RuIrGeSi [#99], +1% biaxial strain in the (001) plane
functional: optB88-vdW
volume: 14.3 Å³/atom

AgCu3Ni2Sn2 [R3m]
functional: GGA-PBEsol
volume: 14.1 Å³/atom

Al2SbAs [#31]
functional: PBE+D3(BJ)
volume: 25.7 Å³/atom

CdZnW2O8 [P2]
functional: PET-OMat-S (machine-learned potential)
volume: 12.4 Å³/atom

MgTiO3 [#12]
functional: MACE-MPA-0+D3(BJ) (machine-learned potential)
volume: 10.6 Å³/atom
lab value: MgTiO3 (R-3): volume = 10.25 Å³/atom (diffraction)

Ni3Cu2Al5 [#123], -1.5% uniaxial strain along [110]
functional: GGA-PBEsol
volume: 12.2 Å³/atom

In3AlSb4 [#6], -1% uniaxial strain along [100]
functional: SevenNet-l3i5 (machine-learned potential)
volume: 34.7 Å³/atom

CoCu [#187], +2% uniaxial strain along [11-20]
functional: RPBE
volume: 12.0 Å³/atom

SnSiGe2 [#115], +0.75% biaxial strain in the (100) plane
functional: GGA-PBE
volume: 25.9 Å³/atom

Ga3As2Sb [#156]
functional: GGA-PBEsol
volume: 24.6 Å³/atom

MgZnTe2 [#156]
functional: RPBE
volume: 33.1 Å³/atom

3R-MoSSe
functional: GFN1-xTB (tight binding)
remark: doubtful: it relaxed to a cell whose proportions differ from the given one's by over 8%
volume: 18.6 Å³/atom

wurtzite ZnO [#186], -1.5% biaxial strain in the (0001) plane
functional: MACE-MPA-0 (machine-learned potential)
volume: 12.2 Å³/atom
lab value: unstrained ZnO (P63mc): volume = 11.90 Å³/atom (293 K, diffraction)

NiAs-type PtBi [#194]
functional: r²SCAN
volume: 23.1 Å³/atom
lab value: volume = 22.13 Å³/atom (diffraction)

MgCdZn2O4 [P3m1], P3m1 order with 10% unlike pairs
functional: GGA-PBEsol
volume: 12.9 Å³/atom

PbCdTe2 [#166], -1.2% uniaxial strain along [0001]
functional: r²SCAN
volume: 31.2 Å³/atom

SnN [#225]
functional: MACE-MPA-0 (machine-learned potential)
volume: 14.8 Å³/atom

cubic KCdF3 [Pm-3m], at 1.5 GPa
functional: GGA-PBEsol
volume: 16.6 Å³/atom
lab value: KCdF3 (Pnma) at ambient pressure: volume = 16.13 Å³/atom (diffraction)

BaNiSe2 [R-3m], -1% biaxial strain in the (0001) plane
functional: SevenNet-l3i5 (machine-learned potential)
volume: 24.4 Å³/atom

GeSiO4 [#82], -2.4% biaxial strain in the (110) plane
functional: GGA-PBEsol
volume: 14.9 Å³/atom

In2GaSe3 [#164]
functional: GGA-PBEsol
volume: 23.0 Å³/atom

ZnTiO3 [C2/m]
functional: MACE-MPA-0 (machine-learned potential)
volume: 12.0 Å³/atom

SnGe2SiO8 [#35]
functional: LDA
volume: 9.6 Å³/atom

Pb2HfTiO6 [#38]
functional: GGA-PBE
volume: 13.9 Å³/atom